Calculated properties

## orthorhombic lanthanum gallium oxide [Pnma, No. 62], Se_{O} (site 2 of 2), 1 in 24
HSE06 results
remark: doubtful: the cells may differ in a second way, such as a distortion that only some of them made, so their differences needn't come from the stated change
calculated max. energy gap near EF: 4.207 eV
calculated energy gap between occupied and unoccupied states: 4.207 eV
experiment: undoped LaGaO3 (Pnma): band gap = 4.4 eV

## chalcopyrite zinc tin diarsenide [I-42d, No. 122], Hf_{Zn}, 1 in 8
PBEsol results
calculated energy gap between occupied and unoccupied states: 0.000 eV

## TiTa5NiPt [Pmm2]
PET-OMat-S (machine-learned potential) results
atomic volume: 16.7 A^3/atom

## monoclinic In4Al3As2Sb5 [Cm, No. 8], Pb_{In} (site 3 of 4), 1 in 12
HSE06 results
remark: doubtful: it includes the strain energy of another functional's geometry
substitution energy: 1.22 eV

## monoclinic Ga2Al2P3As [Pm, No. 6], Ga_{Al}⁰ (next to 2 As and 2 P), 32-atom cell, from the pure elements
TM results
remark: doubtful: it includes the strain energy of another functional's geometry
ΔEf: 0.26 eV

## K2BaThS4 [P2/m], Cl substituting for S (next to 2 Ba, 3 K and 1 Th), 1 in 16
r²SCAN+D4 results
remark: doubtful: the moment doesn't fit the electron count, so bands are partly filled on this k-mesh
total spin magnetic moment of the cell: 0.667 Bohr magnetons
maximum site-projected spin moment: 0.054 Bohr magnetons

## triclinic Cu3Nb2O8 [P-1, No. 2]
GW (G0W0@r²SCAN) results
remark: not the ground state
calculated max. energy gap near EF: 2.716 eV
calculated energy gap between occupied and unoccupied states: 2.716 eV
experiment: Cu3Nb2O8 (P-1): band gap = 2.5 eV (film, 145 nm, 295 K, UV-vis absorption edge)

## orthorhombic IrPdSi2(010) [Pmc2_1, No. 26], 6.1 Å film
r²SCAN results
density of states within about 0.2 eV of the Fermi energy: 0.277 states/eV per atom

## tetragonal YTi2Ga2 [I4/mmm, No. 139]
PET-OMat-S (machine-learned potential) results
Voigt–Reuss–Hill shear modulus: 31.17 GPa
VRH-averaged elastic modulus E: 82.72 GPa
c11: 91.04 GPa
c12: 73.28 GPa
c13: 60.03 GPa
c33: 162.2 GPa

## rhombohedral Na2SrSnCl6 [R3, No. 146], V_{Na}⁰ (site 1 of 2), 30-atom cell
r²SCAN+rVV10 results
total spin magnetic moment of the cell: 1 Bohr magnetons
maximum site-projected spin moment: 0.304 Bohr magnetons

## SrPdIn4 [P21/m], (100) surface, 8.8 Å film
OFR2 results
WF: 3.29 eV

## Fe2Ir [C2/m]
BEEF-vdW results
density of states within about 0.2 eV of the Fermi energy: 0.955 states/eV per atom
spin polarisation near the Fermi level: -8.42 %
maximum site-projected spin moment: 2.701 Bohr magnetons